DFT results

We ran GGA-PBEsol on the (010) surface of MgZn2O3 (Cc) (9.6 Å film) and found that its calculated energy band gap is 1.7 eV. In experiments on MgZn2O3 (alloy, P63mc), the band gap is 3.99 eV (film, optical transmission).
We ran r²SCAN on Mo substituting for Ti (next to 4 C and 2 N) in HfTi3C2N2 (P4/mmm) (1 in 12) and found that its lattice constant a is 4.391 Å, its length of lattice vector c is 4.345 Å, its average bond length at the dopant site (6 nearest neighbors) is 2.228 Å and its relative change in volume per atom is 0.045 %.
We ran HSE12s on a (110) slab of CsCl<sub>2</sub> (I4/mmm) (10.0 Å thick) and found that its electron affinity is 2.7 eV.
We ran SevenNet-l3i5 (machine-learned potential) on Li<sub>2</sub>ZnSi (F-43m) and found that its aggregate compressional wave velocity V<sub>P</sub> is 5.152 km/s, its polycrystalline shear wave velocity is 2.609 km/s and its Θ<sub>D</sub> (elastic) is 361.7 K.
When Au2Ag2Sn (C2/c) is calculated with r²SCAN, the average DOS within approximately ±0.4 eV of the Fermi level is 0.270 states/eV per atom.
When a (010) slab of Ca<sub>3</sub>Zn<sub>2</sub>Ge<sub>4</sub> (C2/m) (4.2 Å thick) is calculated with r2SCAN+D3(BJ), the surface formation energy is 1.1 J/m2.
We ran HSE12 on a (110) slab of Zn<sub>2</sub>PAt (I-42d) (4.2 Å thick) and found that its calculated energy band gap is 3.4 eV.
When a (100) slab of Pb<sub>3</sub>Sn<sub>2</sub>S<sub>4</sub>Se (I4mm) (6.2 Å thick) is calculated with HSE (remark: doubtful: the cells may differ in a second way, such as a distortion that only some of them made, so their differences needn't come from the stated change), the calculated energy band gap is 0.7 eV.
We ran HSE03 on a (100) slab of FrLiHgSe<sub>2</sub> (I-4m2) (6.6 Å thick) and found that its electron affinity is 3.2 eV.
When the (010) surface of CsRbIn2O2 (Cm) (7.1 Å film) is calculated with HSE03+SOC (remark: doubtful: the cells may differ in a second way, such as a distortion that only some of them made, so their differences needn't come from the stated change), the calculated energy band gap is 1.4 eV.
We ran r²SCAN on Ge<sub>2</sub>SnTe<sub>4</sub> (C2/m) and found that its formation enthalpy is -0.1 eV atom⁻¹.
We ran GGA-PBEsol on Ba<sub>2</sub>TaRuO<sub>6</sub> (P4/mmm) and found that its average DOS within approximately ±0.4 eV of the Fermi level is 0.278 states/eV per atom and its maximum site-projected spin moment is 0.000 μB.
We ran HSE on a (001) slab of Cd<sub>4</sub>HgO<sub>5</sub> (I4/m) (4.7 Å thick) (remark: doubtful: it includes the strain energy of another functional's geometry) and found that its surface formation energy is 0.6 J/m2.
When a (110) slab of Zr<sub>2</sub>NbCN<sub>2</sub> (I4/mmm) (9.0 Å thick) is calculated with r²SCAN, the work function Φ is 2.5 eV.
We ran r²SCAN on neutral antisite zinc on the magnesium sublattice (site 1 of 3) in Mg<sub>3</sub>Hg<sub>2</sub>ZnTe<sub>6</sub> (P3m1) (36-atom supercell) and found that its average outward relaxation of the first-neighbor shell around the defect is -0.111 Å and its maximum displacement of a host atom from its unrelaxed position is 0.131 Å.
When the neutral gold vacancy (site 5 of 5) in Au<sub>12</sub>Ag<sub>3</sub>Ga (P4/mmm) (relative to the pure elements, supercell of 32 atoms) is calculated with r2SCAN+D3(BJ)+SOC (remark: doubtful: it includes the strain energy of another functional's geometry), the defect formation enthalpy ΔH<sub>f</sub> is 0.5 eV.
When Na2PdCl6 (R-3) is calculated with HSE06+D3, the V/N is 24 Å³ per atom.
We ran HSE on Rh substituting for Co in inverse Heusler Fe2CoSi (F-43m) (1 in 8) (remark: doubtful: the cells may be in different spin or electronic states, so their differences needn't come from the stated change) and found that its average DOS within approximately ±0.4 eV of the Fermi level is 0.305 states/eV per atom, its degree of spin polarisation around E<sub>F</sub> is -19.62 % and its net spin magnetisation per cell is 49.41 μB.
We ran r²SCAN on neutral boron at an interstitial site in CrPd<sub>14</sub>Ga (P4/mmm) (32-atom supercell) (remark: doubtful) and found that its net spin magnetisation per cell is 6.052 μB.
We ran HSE on the neutral vanadium vacancy in V<sub>3</sub>P (Pm-3n) (supercell size: 32 atoms, chemical potential limit: V-rich) (remark: doubtful: it includes the strain energy of another functional's geometry) and found that its defect formation enthalpy ΔH<sub>f</sub> is 2.9 eV.
When the (11-20) surface of Ge2STe (R3m) (4.0 Å film) is calculated with optB86b-vdW, the calculated direct band gap is 0.981 eV.
We ran HSE on a (100) slab of TiMoCu (P4/nmm) (6.2 Å thick) (remark: doubtful: it includes the strain energy of another functional's geometry) and found that its surface formation energy is 2.8 J/m2.
When the neutral niobium vacancy (site 1 of 2) in HfNb<sub>2</sub>VN<sub>4</sub> (P3m1) (32-atom supercell) is calculated with GGA-PBEsol, the average DOS within approximately ±0.4 eV of the Fermi level is 0.381 states/eV per atom.
When the (100) surface of ScB4 (P4/mbm) (10.4 Å film) is calculated with SevenNet-0 (machine-learned potential), the surface formation energy is 2.0 J/m2.
When a (110) slab of Mg<sub>2</sub>Si<sub>3</sub>O<sub>8</sub> (C2/m) (14.2 Å thick) is calculated with HISS, the calculated direct band gap is 7.354 eV.
We ran HSE on a (100) slab of WFePt<sub>2</sub> (I4/mmm) (5.7 Å thick) and found that its calculated energy band gap is 0.0 eV.
When CdBiO3 (R3) is calculated with HSE, the second-order elastic constant C<sub>44</sub> is 30.46 GPa, the Hill-averaged Poisson ratio is 0.352, the aggregate compressional wave velocity V<sub>P</sub> is 4.389 km/s, the polycrystalline shear wave velocity is 2.098 km/s and the Θ<sub>D</sub> (elastic) is 288.8 K.
We ran GGA-PBEsol on the neutral aluminum vacancy (3-fold site) in NiAg<sub>2</sub>Al<sub>3</sub> (P-6m2) (relative to the pure elements, supercell of 24 atoms) and found that its defect formation enthalpy ΔH<sub>f</sub> is 1.7 eV.
We ran HSE on a (100) slab of KHI<sub>2</sub> (I4/mcm) (7.9 Å thick) and found that its ionization potential is 6.9 eV.
When europium replacing calcium in CaLaAuCu (F-43m) (on 1 of 8 sublattice sites) is calculated with PET-OMat-S (machine-learned potential), the substitution energy E<sub>sub</sub> is 0.0 eV.
When Mg<sub>3</sub>ZnO<sub>4</sub> (C2/c) is calculated with HSE, the calculated width of the largest electronic gap close to E<sub>F</sub> is 5.144 eV and the calculated HOMO-LUMO gap is 5.144 eV.
We ran SG4 on iridium replacing molybdenum (site 1 of 2) in delta-molybdenum mononitride (P6<sub>3</sub>mc) (with 12.5% iridium) and found that its average DOS within approximately ±0.4 eV of the Fermi level is 0.392 states/eV per atom.